Calculated properties

Within PBE+D3, 3R-copper(I) gallium oxide (remark: without LO-TO splitting) is found to have a highest phonon wavenumber at q = 0 (without LO–TO splitting) of 696 1/cm. Experiment gives it a highest zone-centre phonon of 729 cm⁻¹ (rhombohedral delafossite, Raman spectroscopy).
rock-salt europium sulphide (Fm-3m, No. 225) was studied in PBE0 (remark: without LO-TO splitting), where its highest phonon wavenumber at q = 0 (without LO–TO splitting) equals 169 1/cm. As measured, EuS (Fm-3m) has a zone-centre TO phonon of 186.5 cm⁻¹ (cubic, 2 K, IR measurement).
Within MS2, Cr2O3 (R-3c) (remark: without LO-TO splitting) is found to have a highest phonon wavenumber at q = 0 (without LO–TO splitting) of 678 1/cm.
strontium iron arsenide (I4/mmm, No. 139) was studied in vdW-DF-cx (remark: without LO-TO splitting), where its highest phonon wavenumber at q = 0 (without LO–TO splitting) equals 302 1/cm. Experiment gives it a highest zone-centre phonon of 264 cm⁻¹ (tetragonal ThCr2Si2 type, 300 K, polarized Raman scattering).